First-principles data

Ti2Mo2S5Se3 [P3m1]; r2SCAN; calculated band gap Eg: 0.00 eV
trigonal Cd3Zn3S2Te4 [P3m1, No. 156]; HSE06; lowest ω_opt(Γ) (< 0 if imaginary): 22.01 cm-1
Mg2LaInSi [I4mm]; PBEsol; lowest ω_opt(Γ) (< 0 if imaginary): 89.88 cm-1; phonon contribution to the basal-plane electrical resistivity at 300 K: 56.22 micro-ohm cm; phonon-limited electrical resistivity ρc at 300 K: 33.34 micro-ohm cm; electron-phonon mass enhancement parameter λ: 0.615; mean free path of electrons at 300 K: 4.002 nm
cubic Ba2GaNbO6 [Fm-3m, No. 225]; HSE06; calculated band gap Eg: 4.83 eV
chalcopyrite ZnSnAs2; PET-OMAD-S (machine-learned potential); ΔEf: -0.15 eV/atom [observed: formation enthalpy = -58.6 kJ/mol]
TiMo3 [Cmcm], on the lattice of TiV3; MS1; electronic DOS in a window of about ±0.2 eV centered on the Fermi energy: 0.642 states/eV per atom
orthorhombic Mg4STeSe2 [Amm2, No. 38]; r2SCAN; atomic volume: 27.1 Å^3/atom
Mg2NiPd [Fm-3m]; SCAN+rVV10; atomic volume: 14.3 Å^3/atom
monoclinic Ca2Ga3Ge [Cm, No. 8]; HSE06; atomic volume: 21.6 Å^3/atom
alpha-Zr [P63/mmc], +3% shear strain between [11-20] and [0001]; SCAN; electronic DOS in a window of about ±0.2 eV centered on the Fermi energy: 0.942 states/eV per atom; average band velocity magnitude at EF: 3.332 10⁵ m/s
trigonal TiRe3S6Te2 [P3m1, No. 156]; LDA (remark: doubtful: it includes the strain energy of another functional's geometry); ΔEf: -0.52 eV/atom
LuPd2Sn [Fm-3m]; LDA; electronic DOS in a window of about ±0.2 eV centered on the Fermi energy: 0.441 states/eV per atom; average band velocity magnitude at EF: 5.598 10⁵ m/s
orthorhombic ScAlN2 [Pmm2, No. 25]; r2SCAN (remark: without LO-TO splitting); highest phonon wavenumber at q = 0 (without LO–TO splitting): 783 cm-1
cubic MnGe [P213, No. 198]; PBEsol; magnetic moment per atom: 0.93 μB/atom [observed: saturation moment per atom = 0.95 μB (B20, in a saturating field, 5 K, approximate; field-induced technical saturation above about 13 T, helimagnet, magnetization curves)]
monoclinic Ti5Te [C2/m, No. 12]; PBEsol; elastic Debye temperature θD: 386.3 K
AgAlSe2 [P3m1]; HSE06; calculated Eg^dir: 2.009 eV [observed: AgAlSe2 (I-42d): band gap = 2.7 eV (powder, diffuse reflectance)]